## rhombohedral Ga5P2Sb3 [R3m], (11-20) surface plane, 6.2 Å thick layer
hybrid DFT (HSE06) results
remark: doubtful: it includes the strain energy of another functional's geometry
surface energy γ: 0.56 J m-2

## monoclinic YAgS2 [P2/m]
SevenNet-0 (machine-learned potential) results
lowest optical phonon frequency at Γ (imaginary shown as negative): 28.55 1/cm

## trigonal UBi2O6 [P-3m1], (11-20) surface plane, 5.8 Å thick layer
DFT (r2SCAN) results
electron affinity: 3.92 eV

## SnTe [Pnma], sheet, 1 layer
hybrid DFT (HSE06) results
theoretical band gap: 1.10 eV
expt.: SnTe (ferroelectric distorted rock salt, 1 unit cell thick, Fm-3m): band gap 1.5 eV (few layers, film, 0.63 nm, (001) face, 4.7 K, scanning tunneling spectroscopy)

## NbMo3 [Immm]
r2SCAN+SOC results
mean density of states in a window of roughly ±0.4 eV centred on E_F: 0.497 states/eV per atom

## BeZn2Te3, (100) film, about 8 Å thick ({110} on the underlying cubic axes), with Se for the outermost Te
DFT (r2SCAN) results
E_vac − E_VBM: 5.66 eV

## tetragonal Cs3Ag2Cl3Br2 [I4/mmm], (100) surface plane, 7.7 Å thick layer
hybrid DFT (HSE06) results
electron affinity: 2.30 eV

## delafossite AgInO2 [R-3m], Cr substituting for Ag, 14.3% Cr
hybrid DFT (HSE06) results
remark: doubtful: the moment doesn't fit the electron count, so bands are partly filled on this k-mesh
theoretical largest energy gap near the Fermi level: 0.490 eV
theoretical E_gap (HOMO-LUMO): 0.000 eV
net spin magnetisation per cell: 4.75 μ_B
max. atomic spin moment m_s: 3.976 μ_B
expt.: undoped AgInO2 (R-3m): optical gap 1.9 eV (optical onset)

## monoclinic PtPd3P [C2/m], (100) surface plane, 10.9 Å thick layer
hybrid DFT (HSE06) results
electron work function: 4.75 eV

## monoclinic In3Al2GaN5As [Cm]
BLYP results
remark: doubtful: it includes the strain energy of another functional's geometry
formation energy from the elements: -0.31 eV atom⁻¹

## monoclinic InSbSe [Pm], 2D sheet, 1L
GAM results
remark: doubtful
electron affinity: 3.70 eV

## tetragonal Ba2MgS2I2 [I4/mmm], (100) surface plane, 9.9 Å thick layer
hybrid DFT (HSE06) results
E_vac − E_VBM: 5.64 eV

## MgYAuAg, film, in (110) orientation,, ~7 Å thick, outermost Ag replaced by Hg
DFT (r2SCAN) results
mean density of states in a window of roughly ±0.2 eV centred on E_F: 0.735 states/eV per atom

## Cd2SSe [P-4m2], Te substituting for Se, 1 in 8
DFT (r2SCAN) results
unit cell dimension a: 4.273 Å
cell length c: 12.01 Å
mean dopant–neighbour distance over the 4 closest atoms: 2.785 Å
relative change in mean atomic volume: 1.299 %

## orthorhombic Mg2Pt3Al [Cmmm], Cu(Mg) center (site 3 of 3), substitution level 1/12
DFT-PBEsol results
energy of substitution: 1.00 eV

## B20 iron monosilicide, vanadium-on-Si substitution, substitution level 1/16
DFT (r2SCAN) results
remark: doubtful: the cells may be in different spin or electronic states, so their differences needn't come from the stated change
unit cell dimension a: 4.445 Å
mean dopant–neighbour distance over the 13 closest atoms: 2.541 Å
relative change in mean atomic volume: 2.922 %

## orthorhombic AgZn4 [Immm]
MGGAC results
mean density of states in a window of roughly ±0.2 eV centred on E_F: 0.239 states/eV per atom

## tetragonal NbWGeSi3 [P4mm], Si(Nb)⁰ center, 24-atom cell, chemical potentials of the pure elements
DFT (r2SCAN) results
ΔE_f: 4.81 eV

## Mo3Al2C [P4132]
DFT (r2SCAN) results
mean density of states in a window of roughly ±0.4 eV centred on E_F: 0.617 states/eV per atom

## orthorhombic MgH2OCl2 [Pnma], (100) surface plane, 4.4 Å thick layer
DFT (r2SCAN) results
surface energy γ: 0.25 J m-2

## MnFe2Co [Pmm2], (110) surface, 5.7 Å film
hybrid DFT (HSE06) results
remark: doubtful
DOS spin polarization near E_F: -7.34 %

## antiperovskite MgCo3C
AM05 results
mean density of states in a window of roughly ±0.4 eV centred on E_F: 0.958 states/eV per atom
DOS spin polarization near E_F: -30.21 %
max. atomic spin moment m_s: 0.381 μ_B

## cubic cobalt phosphoselenide [P2_13]
DFT-PBEsol results
volume per atom: 14.0 Å3/atom

## RbLi2F3 [Immm], (100) surface, 7.7 Å film
mBEEF results
E_vac − E_VBM: 7.37 eV

## trigonal dimagnesium silicate [P-3m1], B(Si) center, substitution level 1/6
DFT (r2SCAN) results
energy of substitution: 4.20 eV

## orthorhombic Y5Ga2Sn [Fmmm], v(Sn)⁰ center, 32-atom supercell
hybrid DFT (HSE06) results
mean density of states in a window of roughly ±0.4 eV centred on E_F: 0.743 states/eV per atom

## RbBiF6 [R-3]
hybrid DFT (HSE06) results
unit cell dimension a: 7.922 Å
cell length c: 8.103 Å
expt.: a = 7.712 Å (powder X-ray diffraction)

## palmierite-type Ba3Nb2O8
DFT-PBEsol results
volume per atom: 17.0 Å3/atom
expt.: volume 17.29 Å³/atom (diffraction)

## Ni2AgSn, (100) film, about 9 Å thick ({0001} on the underlying hexagonal axes), with Bi for the outermost Sn
DFT-PBEsol results
average nearest-neighbor distance ⟨d_NN⟩: 2.571 Å
thickness t measured between outermost atomic centres: 7.575 Å
substituent–host NN distance in the slab: 2.759 Å

## Sn3S4Se2, 2D sheet
DFT (r2SCAN) results
unit cell dimension a: 6.452 Å
thickness t measured between outermost atomic centres: 3.051 Å

## rhombohedral MnPt2Sn4 [R-3m], Au(Pt) center, substitution level 1/8
DFT (r2SCAN) results
mean density of states in a window of roughly ±0.4 eV centred on E_F: 0.341 states/eV per atom
DOS spin polarization near E_F: 2.14 %
net spin magnetisation per cell: 15.73 μ_B
max. atomic spin moment m_s: 4.077 μ_B

## monoclinic Pb3CdSnS5 [Cm]
DFT-PBEsol results
theoretical largest energy gap near the Fermi level: 0.223 eV
theoretical E_gap (HOMO-LUMO): 0.223 eV